Calculated properties

Task: estimate the DFT-PBEsol result for SnO2 [I-42d].
Answer: m_e* 0.50 m_0
When SnO2 (P42/mnm) is measured, the electron mass is 0.3 m_e (density-of-states).

Task: estimate the DFT-PBEsol result for InN2Sc [R-3m].
Answer: atomic volume 12 Å3/atom

Q: What does DFT-PBEsol give for HfSiC2 [P-4m2] (+2% biaxial strain in the (001) plane)?
A: The K_0 is 161 GPa.

Task: estimate the DFT-PBEsol result for rock-salt lithium chloride [Fm-3m] (biaxially strained by +1.2% in the (001) plane).
Answer: atomic volume 16 Å3/atom
Experimentally, unstrained LiCl (Fm-3m) has a volume of 17.00 Å³/atom (diffraction).